How well do first-principles methods describe C26H16N6 (P-1)?

### Volume
| source | value | notes |
|---|---|---|
| r2SCAN+rVV10 | 10.47 Å³/atom | calculated |
| experiment | 11.52 Å³/atom | 299 K, diffraction |